Simulation summary

We ran DFT (PBEsol) on a sheet of WTe2 (tungsten ditelluride) and found that its conduction band minimum below the vacuum level is 3.54 eV.

When GeSi5 [#12] is calculated with DFT (PBE), the Debye characteristic temperature from elastic data is 551.2 K.

We ran DFT (PBE) on the (11-20) facet of GaAlO3 [#161] (slab thickness = 7.3 Å) and found that its ionization potential is 7.13 eV.

When Fe5Co4Pd [#123] is calculated with SevenNet-0 (machine-learned potential) (remark: doubtful: it relaxed to a cell whose proportions differ from the given one's by over 8%), the elastic stiffness c44 is 72.36 GPa and the ν_VRH is 0.330.

When a neutral Cu vacancy in Cu2Al3 [P-1] (35-atom cell, Cu-rich) is calculated with DFT (r2SCAN) (remark: doubtful: it includes the strain energy of another functional's geometry), the formation energy is 0.86 eV.

We ran DFT (PBEsol) on CuRu3 [#221] and found that its a-axis lattice constant is 3.733 Å, its volumetric mass density is 11.70 g/cm^3, its mean NN distance is 2.640 Å and its min. internuclear distance is 2.640 Å.

When the (001) facet of Ti3CN2 [#71] (slab thickness = 4.5 Å) is calculated with DFT (PBE), the electron work function is 3.17 eV.

We ran LAK on Sn at the Ga position (Sn(Ga)) in Ga2Te5 (digallium pentatelluride) [#87] (1 of 8 replaced) (remark: doubtful: it includes the strain energy of another functional's geometry) and found that its substitution energy E_sub is 1.30 eV.

When α-alumina is calculated with DFT (LDA) (remark: doubtful: it includes the strain energy of another functional's geometry), the formation enthalpy is -3.47 eV atom⁻¹. As measured, Al2O3 (R-3c) has a formation enthalpy of -399.09 kcal/mol (corundum (α), 298 K).

We ran DFT (r2SCAN) on antiferrodistortive strontium titanate (remark: doubtful) and found that its harmonic mean of the directional hole effective masses is 1.301 m_0.

When beta-iron monoboride [#62] is calculated with DFT (PBE), the atomic volume is 8.0 Å3/atom. As measured, FeB (Pnma) has a volume of 8.23 Å³/atom (300 K, diffraction).

We ran PET-OMAD-S (machine-learned potential) on a neutral Si-on-Ge antisite (Si(Ge)) (next to 2 Ge and 2 Si) in Ge2Si [#22] (biaxial ε∥ = -1% in (110) ({100} in cubic indices), 30 atoms/cell, Si-rich chemical potentials) and found that its formation energy is 0.01 eV.

When Sn3SiC4 [#215] is calculated with DFT (PBE), the calculated maximum bandgap in the neighbourhood of the Fermi energy is 1.596 eV and the calculated energy gap between occupied and unoccupied states is 1.596 eV.

We ran MS2 on Cd4Zn4Se3Te5 [#6] (remark: doubtful: it includes the strain energy of another functional's geometry) and found that its formation enthalpy is -0.46 eV atom⁻¹.

When CdHgZnTe3 [#1] is calculated with PET-MAD-S 1.6 (machine-learned potential), the speed of sound (shear waves, polycrystal) is 1.598 km s⁻¹ and the Debye characteristic temperature from elastic data is 166.5 K.

We ran DFT (LDA) on the (010) facet of ScAl3N4 [#8] (slab thickness = 4.8 Å) (remark: doubtful: it includes the strain energy of another functional's geometry) and found that its surface energy γ is 2.12 J/m^2.